trigonal Mo2CoNi2Si4 (space group #164) by SevenNet-l3i5 (machine-learned potential) => c11 266.8 GPa, c12 200.2 GPa, c13 173.3 GPa, c33 272.2 GPa, c44 -11.63 GPa
orthorhombic TiAlCoCu2 (space group #63) by TM (remark: doubtful: it includes the strain energy of another functional's geometry) => formation energy per atom -0.38 eV atom⁻¹
tetragonal Pt2PdAu9 (space group #123), Zn atom occupying an Au lattice site (Zn_Au) (site 2 of 4), 1 in 18 by AM05 (remark: doubtful: it includes the strain energy of another functional's geometry) => energy of substitution -1.10 eV
Ba2SrIn (space group P4mm), Cs substituting for Ba (12-fold site), 1 in 16 by HSE06 => energy of substitution 0.45 eV
LaAuCu4 (space group F-43m), Ag substituting for Au, 1 in 4 by vdW-DF-C09 (remark: doubtful: it includes the strain energy of another functional's geometry) => energy of substitution 0.68 eV
Zn2In3, (100)-oriented film, about 11 Å thick, with Al for the outermost In by LDA => calculated bandgap 0.00 eV
Zr5RuCo4 (space group P4/mmm), (101) surface, 9.3 Å film by r2SCAN => specific surface energy 2.41 J m-2
α-germanium selenide by r2SCAN+rVV10 => calculated widest band gap in the vicinity of the Fermi level 1.018 eV, calculated ε(lowest unoccupied) − ε(highest occupied) 1.018 eV [measured: band gap = 1.08 eV (powder, optical reflectance)]
tetragonal lithium phosphate (space group #121) by PBEsol => B0 78 GPa
tetragonal MgRh2In (space group #123), neutral In-on-Rh antisite defect (In_Rh), 32-atom cell by r2SCAN => density of states N(E) averaged over approximately EF ± 0.4 eV 0.259 states/eV per atom
trigonal NbWAl10 (space group #149) by SCAN => density of states N(E) averaged over approximately EF ± 0.4 eV 0.383 states/eV per atom
CaTl3 (space group Pm-3m), (111) surface, 16.5 Å film by PBEsol (remark: doubtful) => density of states N(E) averaged over approximately EF ± 0.2 eV 0.629 states/eV per atom
triclinic iron tetranitride (space group #2) by HSE06 => net magnetic moment μ 0.00 μB/atom
(010)-oriented orthorhombic PtGeTe surface (space group #29), 18.9 Å film by HISS => calculated Eg (direct) 0.888 eV
Zr2VMnGe2 (space group P-4m2), Cu substituting for Mn, 1 in 4 by PBEsol (remark: doubtful) => energy of substitution 0.41 eV
(010)-oriented orthorhombic Ru3NiAl6 surface (space group #38), 8.6 Å film by LDA (remark: doubtful: it includes the strain energy of another functional's geometry) => specific surface energy 2.18 J m-2
Ti2CoIrGe2 (space group Pmc21) by PBEsol => formation energy per atom -0.72 eV atom⁻¹
tetragonal Y3Pt12Ga (space group #123), neutral Pt-site vacancy (V_Pt) (site 5 of 5), 32-atom cell, from the pure elements by PBEsol => E_form 1.36 eV
(10-10)-oriented trigonal Ti5Ni7 surface (space group #164), 4.1 Å film by HISS => calculated bandgap 0.00 eV
(11-20)-oriented rhombohedral Na2Li2SrP2 surface (space group #166), 6.6 Å film by rev-vdW-DF2 => electron affinity (EA) 3.10 eV
CaRhNiSi2 (space group I-4m2), neutral O interstitial, 25-atom cell by r2SCAN => displacement d_max of the most displaced host atom 0.315 Å
Ga6Al2NP7 (space group Pm), neutral Ga vacancy (site 4 of 6), 32-atom cell by r2SCAN (remark: doubtful: the moment doesn't fit the electron count, so bands are partly filled on this k-mesh) => net spin magnetic moment per cell 1.667 μ_B, largest on-site spin moment 0.660 μ_B
orthorhombic dicalcium cuprate (space group #71), Li atom occupying a Cu lattice site (Li_Cu), 1 in 5 by HSE06 => density of states N(E) averaged over approximately EF ± 0.4 eV 0.096 states/eV per atom
trigonal Pd2AuTe6 (space group #162), neutral Pd-on-Te antisite defect (Pd_Te), 27-atom cell by HSE06 (remark: doubtful: the cells may differ in a second way, such as a distortion that only some of them made, so their differences needn't come from the stated change) => density of states N(E) averaged over approximately EF ± 0.4 eV 0.378 states/eV per atom